First-principles data

Calculations on TiSnSe4 (space group Imm2) with HSE yield a calculated smallest direct gap of 0.985 eV. Calculations on Ba$_2$MnO$_6$S (space group P4/mmm) with r²SCAN (remark: not the ground state) yield a magnetic moment of 0.37 μB/atom. Calculations on Na$_2$PRb (space group R3m) with GGA-PBEsol yield a volume of 31.8 Å³/atom. Calculations on AlAs$_2$In$_2$Sb (space group P$\bar{3}$m1) (-1.5% biaxial strain in the (0001) plane) with MACE-MPA-0 (machine-learned potential) yield a volume of 23.2 Å³/atom. In experiments on CoFe (Pm-3m), the volume is 11.66 Å³/atom (diffraction). With BEEF-vdW, we obtain for B2 CoFe a volume of 11.6 Å³/atom. Calculations on a 2D sheet of tungsten(IV) sulfide (WS$_2$) (+1% biaxial strain in its plane) with DFT-LDA yield an electron affinity of 4.13 eV. With DFT-LDA, we obtain for Mg$_2$Ni$_3$Si Laves phase a density of states within about 0.2 eV of the Fermi level of 0.387 states/eV per atom. Calculations on Mo$_3$Nb$_4$Ni$_2$ (space group P$\bar{3}$m1) (-0.75% uniaxial strain along [1-100]) with HSE yield a volume of 15.5 Å³/atom. Calculations on AlBiMg$_2$O$_6$ (space group R3) (-0.8% biaxial strain in the (0001) plane) with HSE yield a strain normal to the (0001) plane of 0.558 %. Calculations on Cu$_2$GeHgSe$_3$Te (space group Cm) with r²SCAN yield a volume of 24.6 Å³/atom. Calculations on CdGe2O5 (space group P-1) with GGA-PBEsol yield a hole mass (harmonic mean over directions) of 4.109 m_e. With HSE, we obtain for Heusler Co$_2$GeMn a volume of 11.7 Å³/atom. Calculations on Cl$_6$FeKLa (space group P312) (on the lattice of KYFeCl6) with PBEsol+DMFT yield a largest lasting moment of a d shell in the paramagnet of 3.866 μB and a largest instantaneous moment of a d shell of 3.885 μB. Calculations on MnPd$_2$ (space group Cmcm) with PBEsol+DMFT (remark: not the ground state) yield a largest lasting moment of a d shell in the paramagnet of 3.983 μB and a largest instantaneous moment of a d shell of 4.071 μB. Calculations on alpha-O$_4$Sr$_2$V (-0.5% biaxial strain in the (100) plane) with DFT-LDA yield a density of states within about 0.2 eV of the Fermi level of 0.331 states/eV per atom, a spin polarisation near the Fermi level of 80.36 % and a largest spin moment on one atom of 0.670 μB. With r²SCAN, we obtain for ordered Ru$_2$Si$_{0.5}$Ge$_{0.5}$ (space group Pmn2$_1$) a lattice constant a of 4.053 Å, a lattice constant b of 5.321 Å, a lattice constant c of 7.460 Å, a density of 10.42 g/cm³ and a mean distance to the nearest neighbour of 2.471 Å.